First-principles data

| Crystal | Space group | Case | experiment | Method | Volume per atom [Å^3/atom] |
|---|---|---|---|---|---|
| BaTiO3 | P63/mmc | no spin | BaTiO3 (R3m): volume 12.84 Å³/atom (diffraction) | r2SCAN+rVV10 | 13 |
| ZrCuGa | P63/mmc, #194 | - | - | r²SCAN | 16 |
| LiTiO(PO4) | Pnnm, #58 | - | LiTiO(PO4) (Pnma): volume 10.67 Å³/atom (diffraction) | r²SCAN | 12 |
| Sr2La7In3N3 | Cmmm | - | - | PBE | 28 |
| Na4Mg3Sb2O10 | P1, #1 | - | - | r²SCAN | 12 |
| HfZrO2 | P31m, #157 | - | - | r²SCAN | 13 |
| AcOsSi | P4/nmm, #129 | - | - | r²SCAN | 24 |
| AgScSn2S6 | R3 | - | - | r²SCAN | 23 |
| BaGaSiH | P3m1, #156 | - | volume 21.11 Å³/atom (diffraction) | r²SCAN | 21 |
| GeTa2Se2 | R3m, #160 | - | - | r2SCAN+rVV10 | 20 |
| NdNiRuAsP | P4/nmm, #129 | - | - | r²SCAN | 16 |
| Tl2TeCl6 | Fm-3m | - | volume 28.68 Å³/atom (diffraction) | r2SCAN+rVV10 | 28 |
| Cs4Rb6Cd2O7 | P-1, #2 | - | - | r²SCAN | 28 |
| Cu2HfTe3 | C2/m, #12 | - | volume 24.42 Å³/atom (diffraction) | r2SCAN+rVV10 | 24 |
| ErPtIn | P-62m, #189 | - | volume 20.89 Å³/atom (diffraction) | r²SCAN | 21 |
| CsRb2BN2 | I4/mmm | - | - | r2SCAN+rVV10 | 23 |
| Nb2CS2 | P3m1 | - | Nb2CS2 (P-3m1): volume 15.82 Å³/atom (diffraction) | r2SCAN+rVV10 | 16 |
| Th2PaSbO5 | P4/nmm, #129 | - | - | r2SCAN+rVV10 | 16 |
| Li2Mo5Ni12 | Immm, #71 | - | - | r²SCAN | 12 |
| HfFe2Si2 | I4/mmm | - | - | r²SCAN | 14 |
| rocksalt ZrC | Fm-3m, #225 | - | volume 12.98 Å³/atom (298 K, diffraction) | r2SCAN+rVV10 | 13 |
| Cs2Pd3Hg5 | R-3m | no spin | - | r²SCAN | 29 |
| LiCrSi2O6 | C2/c, #15 | - | volume 10.15 Å³/atom (335 K, diffraction) | r2SCAN+U | 10 |
| LuRuGa | Pnma, #62 | - | - | r²SCAN | 18 |
| Lu2CBr2 | R-3m, #166 | - | - | r2SCAN+rVV10 | 22 |
| CsCl-type PdIn | - | - | - | r²SCAN | 17 |
| TlCuSc2Se4 | R3m, #160 | - | - | r²SCAN | 24 |
| Ba3NiPd | R3m, #160 | - | - | r2SCAN+rVV10 | 40 |
| CaHgO2 | R-3m, #166 | - | - | r²SCAN | 17 |
| YRh3B2 | P6/mmm, #191 | - | - | r²SCAN | 13 |
| ThSiTe | Imm2, #44 | - | - | r2SCAN+rVV10 | 27 |
| BaNi2Ge2 | I4/mmm, #139 | - | - | r2SCAN+rVV10 | 20 |